Simulation summary

crystal & symmetry & functional & result & experiment \\
\hline
Rb2YScSe3S & Pm, no. 6 & PBEsol & average volume per atom 27.3 Å³ per atom & - \\
lanthanum manganese silicide LaMnSi2 & Cmcm, no. 63 & LDA & mean density of states in a window of roughly ±0.2 eV centred on E_F 0.507 states/eV per atom; spin polarization ratio near the Fermi energy -18.98 %; maximum atom-resolved spin moment 2.028 Bohr magnetons & ordered moment 2.07 μB (for Mn, 2 K, neutron powder diffraction) \\